Computed values

compound  space group  case  experimental value  functional  remark  volume [Å³ per atom]
TaCr2  Fd-3m, No. 227  +2.25% equibiaxial strain in (111)  unstrained TaCr2 (P63/mmc): volume = 14.11 Å³/atom (diffraction)  hybrid DFT (HSE06)  -  13.8
wolframite-type InTaO4  -  -0.5% equibiaxial strain in (001)  unstrained InTaO4 (P2/c): volume = 11.98 Å³/atom (diffraction)  DFT (r2SCAN)  -  12.0
Sr2ZnBi2  Cmc21, No. 36  -  -  r²SCAN+SOC  -  34.1
CdHg3SeS2Te  Cm  -  -  hybrid DFT (HSE06)  -  29.0
ceria (CeO2)  Fm-3m, No. 225  -  volume = 13.20 Å³/atom (diffraction)  hybrid DFT (HSE06)  -  13.1
SrGa3Al4  P4/mmm, No. 123  -  -  N12  -  19.4
Ga2AlNAs2  P3m1  -  -  PET-OMAD-S (machine-learned potential)  -  18.8
PbS2  I4/mcm, No. 140  -  -  DFT-PBEsol  -  22.9
GaAlS3  Cc  -  -  DFT (r2SCAN)  -  22.0
Zn3S2Se  R3m, No. 160  +1.5% equibiaxial strain in (0001)  -  PBEsol+U  -  20.2
K2Sb2STe2Se  P1, No. 1  -  -  AM05  -  36.7
CuIn4AlTe8  P-42m, No. 111  -  -  PET-OMat-S (machine-learned potential)  -  35.3
PbSbO2I  I4mm, No. 107  -  -  revTPSS  -  21.0
Mg2ScAl  P4/mmm, No. 123  -  -  DFT (r2SCAN)  -  20.5
TaO  R-3m  -  TaO (Fm-3m): volume = 10.81 Å³/atom (diffraction)  DFT (LDA)  -  10.5
In2Al5As4Sb3  R3m, No. 160  -  -  DFT-PBEsol  -  26.9
Nb2PdSi2  Immm, No. 71  -  -  DFT-PBEsol  -  15.0
SrCaZnGa  Amm2, No. 38  -  -  AM05  -  27.7
InGa2AlSb4  I-4, No. 82  +1% strain applied along the [110] axis  -  hybrid DFT (HSE06)  -  30.6
ZrSnTe4  P3m1, No. 156  -  -  HSE06+D3(BJ)  -  29.3
Rb2K3AgO2Te  Pmm2, No. 25  +2% equibiaxial strain in (100)  -  MACE-MPA-0 (machine-learned potential)  -  33.4
Sc2AgC  R-3m  -  -  MACE-MPA-0 (machine-learned potential)  -  17.2
ZrNiCu  I4mm  -  -  hybrid DFT (HSE06)  -  14.8
Ti3Rh  Fm-3m  -  -  LAK  not the ground state; doubtful: the cells may be in different spin or electronic states, so their differences needn't come from the stated change  16.5